Computed values

| Compound | Symmetry | System | Method | Remark | Cell volume per atom [Å³ per atom] | measured |
|---|---|---|---|---|---|---|
| Ca2HfGeO6 | I4/m | - | MACE-MPA-0 (machine-learned potential) | - | 11.9 | - |
| C24H15F6O8PTe8 | P-1 | - | r2SCAN+D3(BJ) | - | 13.1 | - |
| Ti5Pd2NiSi8 | Pm | (001)-plane biaxial strain: +1% | r2SCAN | - | 14.5 | - |
| TiHfN2 | R-3m | under 8 GPa pressure | PET-MAD-S 1.6 (machine-learned potential) | - | 10.3 | - |
| TaTi3P4 | C2 | - | PET-OMat-S (machine-learned potential) | - | 15.6 | - |
| Cr7Ga3 | C2/m | +1.5% uniaxial strain along [010] | PBEsol | doubtful | 12.6 | - |
| C4Cl4S3 | P-1 | (001)-plane biaxial strain: +1.5% | MACE-MPA-0+D3(BJ) (machine-learned potential) | doubtful: it relaxed to a cell whose proportions differ from the given one's by over 8% | 22.9 | unstrained C4Cl4S3 (P-1): volume 21.18 Å³/atom (180 K, diffraction) |
| Ba5ZnCd5 | Amm2 | (001)-plane biaxial strain: -1% | r2SCAN | - | 35.2 | - |
| Ta8Nb3 | C2/m | - | PBEsol | - | 17.6 | - |
| Mn5Fe4Rh | P4/mmm | - | WC | - | 11.3 | - |
| PdNiAu6 | I4/mmm | - | PBEsol | - | 15.9 | - |
| Hf3IrCu2Al3 | P-62m | under 12 GPa pressure | r2SCAN | - | 15.3 | - |
| indium monoselenide | C2/m | -1% [100] uniaxial strain | rVV10 | doubtful: it relaxed to a cell whose proportions differ from the given one's by over 8% | 28.0 | - |
| stannite CZGSe | - | - | CAM-B3LYP | - | 22.3 | volume 21.73 Å³/atom (diffraction) |
| Pd9AlSn2 | P4/mmm | - | PBEsol | - | 15.2 | - |
| V2Pt3 | Immm | at 3 GPa | r2SCAN | - | 14.2 | - |